Simulation summary

Formula  Space group  System  Method  Remark  Result  observed
HgLaSbO  P4/nmm, No. 129  on the lattice of LaHgAsO  SCAN+rVV10  -  density of states within about 0.2 eV of the Fermi energy 0.064 states/eV per atom  -
ScAgGaSn  Pmmm  -  DFT-HSE06  -  bulk modulus B$_0$ 80 GPa  -
TlInRuH6  P312  -  DFT-r2SCAN  -  calculated E$_{gap}$ 1.54 eV  -
zircon VLuO$_4$  -  +2.4% uniaxial strain along [001]  PET-MAD-S 1.6 (machine-learned potential)  -  strain energy per atom 5.485 meV atom⁻¹; uniaxial stress (+ tensile, − compressive) 5.564 GPa  -
PdNb$_2$Si$_2$  Immm, No. 71  -1.5% uniaxial strain along [100]  DFT-HSE06  -  density of states within about 0.2 eV of the Fermi energy 0.238 states/eV per atom; strain energy per atom 2.796 meV atom⁻¹; uniaxial stress (+ tensile, − compressive) -3.798 GPa  -
ZnLiCsO$_2$  I$\bar{4}$m2, No. 119  -  DFT-r2SCAN  -  E$_{form}$ -1.71 eV per atom  -
LaAgSi  I41md  -2.4% biaxial strain in the (001) plane  DFT-PBEsol  without LO-TO splitting  highest optical phonon frequency at Γ 319 cm-1  -
Ga$_2$Sc$_3$YN$_6$  P2/m, No. 10  -  r2SCAN+SOC  -  E$_{form}$ -1.36 eV per atom  -
W$_2$BiLiO$_8$  I$\bar{4}$, No. 82  -  DFT-HSE06  -  calculated E$_{gap}$ 4.14 eV  -
InAlSSe$_2$  Cc, No. 9  -  DFT-r2SCAN  -  calculated E$_{gap}$ 2.03 eV  -
NbW$_2$  Cmcm, No. 63  -1.2% biaxial strain in the (100) plane  DFT-r2SCAN  -  lattice parameter along the a axis 3.231 angstrom; b-axis lattice constant 13.48 angstrom; unit-cell parameter c 4.480 angstrom; crystal density 15.68 g/cm³; average nearest-neighbor distance 2.727 angstrom; distance from niobium to the closest atom in its first coordination shell 2.762 angstrom  -
AlBeSiP$_3$  Cc, No. 9  -  PBEsol+D3(BJ)  doubtful: it includes the strain energy of another functional's geometry  E$_{form}$ -0.38 eV per atom  -
ReHf  Pm$\bar{3}$m, No. 221  on the lattice of TiRe  DFT-PBEsol  -  ρ(300 K) 3.0 μΩ-cm  -
TiV$_3$  Cmmm, No. 65  -  OFR2  -  density of states within about 0.4 eV of the Fermi energy 1.627 states/eV per atom  -
LaPdIn2  Cmcm  -  MACE-MPA-0 (machine-learned potential)  -  average volume per atom 24.2 Å^3/atom  volume 23.24 Å³/atom (diffraction)
AgYTe$_2$  P$\bar{3}$m1, No. 164  -  DFT-PBEsol  -  average volume per atom 27.3 Å^3/atom  -
MoPt2-type Ni$_2$Cr  -  -  SevenNet-l3i5 (machine-learned potential)  -  average volume per atom 11.0 Å^3/atom  -
AlScCs$_2$Te$_4$  C2, No. 5  +2% biaxial strain in the (001) plane  DFT-PBEsol  -  strain energy per atom 2.198 meV atom⁻¹; average in-plane stress (σ$_{xx}$ + σ$_{yy}$)/2 (tensile > 0) 0.407 GPa  -
Ti4ZnPd  Cmmm  -  OFR2  doubtful: the average over energy may be far from the value at the Fermi level itself, and can even change the other way  density of states within about 0.2 eV of the Fermi energy 0.588 states/eV per atom  -
HfCu$_2$P$_2$  P$\bar{3}$m1, No. 164  -  DFT-PBEsol  -  bulk modulus B$_0$ 149 GPa  -
MgLaCu2Zn2  P-3m1  on the lattice of MgLaAu2Zn2  SevenNet-0 (machine-learned potential)  without LO-TO splitting  highest optical phonon frequency at Γ 179 cm-1  -
TiHfN$_2$S  I4mm, No. 107  -  AM05  without LO-TO splitting  highest optical phonon frequency at Γ 671 cm-1  -
Mg2GeO4  Imma  at 12 GPa  DFT-r2SCAN  -  minimum optical phonon frequency ω$_{min}$ at the Γ point (imaginary modes negative) 166.0 cm-1; mean clamped-ion dielectric constant 3.128; static refractive index n(0) averaged over directions 1.769  Mg2GeO4 (Fd-3m) at ambient pressure: refractive index 1.769 (powder, at 589 nm, grain immersion in white light)
InSc$_2$N$_3$  Immm, No. 71  -1.6% biaxial strain in the (010) plane  DFT-HSE06  -  calculated E$_{gap}$ 2.31 eV  -
GaIn$_2$Sc$_3$N$_6$  P3m1, No. 156  -  r2SCAN+D3(BJ)  -  static dielectric constant 12.4  -
AsOF  Pna2$_1$, No. 33  +1% uniaxial strain along [001]  r2SCAN+D3(BJ)  -  longest O bond length in the first coordination shell 1.802 angstrom; average strain perpendicular to the loading direction -0.250 %  -
Hg$_2$BeMgS$_4$  I$\bar{4}$2m, No. 121  -  DFT-HSE06  -  E$_{form}$ -0.78 eV per atom  -
perovskite LuLaO$_3$  -  -1% uniaxial strain along [100]  r2SCAN+SOC  -  calculated E$_{gap}$ 4.42 eV  unstrained LuLaO3 (perovskite, Pnma): optical gap 5.6 eV
PdAg  Pm-3m  -  RPA@r2SCAN  -  E$_{form}$ -0.03 eV per atom  -
InS  R-3m  -  rev-vdW-DF2  without LO-TO splitting  highest optical phonon frequency at Γ 283 cm-1  InS (Pnnm): highest zone-centre phonon 317.6 cm⁻¹ (single crystal, 300 K, Raman scattering)
RhWZr$_2$  P4/mmm, No. 123  -  OFR2  -  average volume per atom 17.9 Å^3/atom  -
K$_2$TeI$_4$  I4/mmm, No. 139  -  DFT (LDA)  -  calculated smallest direct gap 1.382 eV  -